DFT results

Cu$_4$Fe$_2$SiGeS$_8$ in Pm
functional: DFT-HSE06
magnetization M: 0.50 μB/atom

Fe$_6$SiGe$_2$ in P$\bar{6}$2m
functional: PBEsol+SOC
magnetization M: 1.32 μB/atom

MnPtSe$_4$ in P$\bar{1}$
functional: rVV10
magnetization M: 0.00 μB/atom

FeNi$_5$ in Cmmm
functional: DFT (LDA)
magnetization M: 0.93 μB/atom

FrFeF6 in R-3m
functional: DFT (LDA)
magnetization M: 0.38 μB/atom

CoV in Pm-3m
functional: rev-vdW-DF2
magnetization M: 0.93 μB/atom

ZnMnF6 in R-3
functional: WC
magnetization M: 0.38 μB/atom
measured: saturation moment per atom = 0.359 μB (LiSbF6 type, 4.2 K, magnetization vs 1/H)

CoNiFe in Imm2
functional: DFT-PBEsol
magnetization M: 1.58 μB/atom
measured: Fe0.333Co0.333Ni0.333 (alloy, Fm-3m): saturation moment per atom = 1.702 μB (5 K, SQUID magnetometry)